| formula | symmetry | case | functional | remark | result | measured |
|---|---|---|---|---|---|---|
| Ru7B3 | P63mc | - | r2SCAN | - | cell volume per atom 11 A^3/atom | volume = 11.37 Å³/atom (diffraction) |
| CaSrSiO4 | Pnma | - | r2SCAN | - | cell volume per atom 15 A^3/atom | CaSrSiO4 (Pna21): volume = 13.21 Å³/atom (diffraction) |
| Al2Pd3Hf3 | Cmcm | (010) surface | r2SCAN | - | surface energy 1.7 J/m² | - |
| NbAgTl2S4 | Fddd | - | r2SCAN+rVV10 | - | mass density 5.77 g/cm^3; energy relative to competing phases 11 meV atom⁻¹; cohesive energy 4.06 eV/atom | - |
| InHg2AgS4 | I-42m | - | a fit to the RPA's screening (on r2SCAN's bands) | - | inverse screening length 1.20 Å⁻¹ | - |
| Mo2Tl3LiO8 | P63mc | - | HSE06 | - | cell volume per atom 18 A^3/atom | volume = 17.64 Å³/atom (298 K, diffraction) |
| ZnCaGeO4 | Pnma | - | r2SCAN+U | - | formation energy -2.3 eV/atom | - |
| Ti3Ge | P42/n | treated as non-magnetic | r2SCAN+rVV10 | - | mass density 5.42 g/cm^3; cohesive energy 5.19 eV/atom; electronic DOS g(EF) 0.991 per eV per atom | - |
| ZrHfEuBaO6 | F-43m | - | HSE06 | the magnetic order is undecided | largest local moment 6.91 μB; saturation magnetization 0.57 T; ferromagnetic stabilization energy relative to the lowest competing magnetic order 1 meV per magnetic atom | - |
| Al5Pd2Ac | Immm | (121) surface | r2SCAN | - | surface energy 1.3 J/m² | - |
| V3HfO9 | Cc | - | r2SCAN+U | - | bulk elastic modulus 37 GPa | - |
| NaCl-type SrS | - | - | r2SCAN+rVV10 | - | mass density 3.65 g/cm^3; energy relative to competing phases -387 meV atom⁻¹; cohesive energy 4.99 eV/atom | density = 3.7 g/cm³ (cubic, 288 K), cohesive energy = 910 kJ/mol (heats of formation) |
| orthorhombic GeS | - | treated as non-magnetic | r2SCAN+rVV10 | - | formation energy -0.3 eV/atom | GeS (Pnma): formation enthalpy = -0.358 eV/atom (298 K) |
| Cs2Te | Pnma | - | HSE06 | - | theoretical minimum direct band gap 2.56 eV; theoretical SOC-corrected band gap 2.40 eV | band gap = 3.2 eV (p-type), band gap = 3.3 eV |
| V2CrLi3O6 | C2/m | - | r2SCAN+U | - | theoretical band gap 1.3 eV | - |
| Mg3BN3 | P63/mmc | - | a learned potential, on slabs that it relaxed and DFT didn't | - | average surface energy of the equilibrium crystal shape from slabs relaxed with a machine-learned potential rather than DFT 1.41 J/m²; fractional contribution of the dominant facet family to the Wulff surface area, using MLFF-relaxed rather than DFT-relaxed slabs 53 %; flatness of the equilibrium crystal shape from slabs relaxed with a machine-learning potential rather than DFT 1; elongation of the equilibrium crystal shape from slabs relaxed with a machine-learned potential rather than DFT 1.884; equilibrium morphology sphericity (slabs optimised by ML potential, not by DFT) 0.90 | - |
| Cu3GeO4 | Pmn21 | - | r2SCAN | the magnetic order is undecided | largest local moment 0.34 μB; saturation magnetization 0.13 T; magnitude of the spin polarisation of the Fermi-level density of states 100 %; ferromagnetic stabilization energy relative to the lowest competing magnetic order 0.0 meV per magnetic atom | - |
| ZrLi2TeO6 | R3 | (11-26) surface | r2SCAN+rVV10 | - | semilocal EA 3.03 eV; depth of the valence band maximum below the vacuum level in semilocal DFT 6.80 eV | - |
| 2H-WS2 | P63/mmc | Ta on W's site | a hydrogen-like model (on r2SCAN+rVV10's band mass) | a hydrogen-like estimate | deepest defect transition level, from the nearer of the VBM and CBM 0.09 eV; dopant acceptor ionisation energy from the valence-band edge 0.09 eV | - |
| stibioclaudetite (SbAsO3) | - | - | the study of doping limits (r2SCAN+rVV10, against HSE06's band edges) | - | EC − EF at the n-type doping limit 1.16 eV; p-type doping limit above the VBM 0.87 eV | - |
| ZnInGaO4 | Cmcm | - | r2SCAN | - | cell volume per atom 12 A^3/atom | - |
| Ca8Ta11PO38 | P2 | - | r2SCANh | - | formation energy -3.1 eV/atom | - |
| β-Nb2N | P-31m | - | r2SCAN | - | modulus of elasticity in shear 135 GPa; Young's modulus (Y) 348 GPa | - |
| In7Pt2Sc | I4/mmm | - | r2SCAN | - | cell volume per atom 22 A^3/atom | - |